First-principles data

We ran RPBE on CrPS4 (space group C2/m) (-1.5% biaxial strain in the (001) plane) and found that its max. atomic spin moment m_s is 2.641 μ_B. When unstrained CrPS4 (C2/m) is measured, the ordered moment is 2.8 μB (for Cr, 3 K, neutron powder diffraction). When CdFeTe₂ (space group P4̄m2) is calculated with PBE, the max. atomic spin moment m_s is 3.023 μ_B.